{"compound": "Be2GeSiN4", "space_group": "I-42m", "method": "DD-RSH-CAM with spin-orbit coupling", "calculated electronic band gap [eV]": 5.3}
{"compound": "Zr8O15", "space_group": "P1, no. 1", "method": "HSE", "calculated electronic band gap [eV]": 2.0}
{"compound": "Sr2AuScO4", "space_group": "I4/mcm, no. 140", "method": "DD-RSH-CAM with spin-orbit coupling", "calculated electronic band gap [eV]": 4.0}
{"compound": "NaNbO3", "space_group": "Pmc21", "experiment": "optical gap 3.52 eV (orthorhombic, powder, diffuse reflectance Tauc plot)", "method": "DD-r2SCANH with spin-orbit coupling", "calculated electronic band gap [eV]": 4.5}
{"compound": "BeSiS3", "space_group": "P42/mnm, no. 136", "method": "GW (G0W0 from r2SCAN)", "calculated electronic band gap [eV]": 4.4}
{"compound": "Tl2ReTcS4", "space_group": "P1, no. 1", "method": "r2SCAN+rVV10", "calculated electronic band gap [eV]": 0.6}
{"compound": "NaAlGe3", "space_group": "Pnma, no. 62", "method": "HSE06+D3", "calculated electronic band gap [eV]": 0.0}
{"compound": "Hg2CdZnS4", "space_group": "I-42m, no. 121", "method": "r2SCAN+rVV10", "calculated electronic band gap [eV]": 0.8}
{"compound": "Zr2Ta2O9", "space_group": "Amm2, no. 38", "method": "HSE", "calculated electronic band gap [eV]": 4.3}
{"compound": "Föppl-structure Li2O2", "experiment": "optical gap 3.0 eV (powder, 295 K, UV/Vis diffuse reflectance)", "method": "r²SCAN", "calculated electronic band gap [eV]": 2.8}
{"compound": "calcite LuBO3", "method": "PBE0", "calculated electronic band gap [eV]": 7.7}
{"compound": "HgIn2Te3Se", "space_group": "P3m1, no. 156", "method": "HSE", "calculated electronic band gap [eV]": 0.0}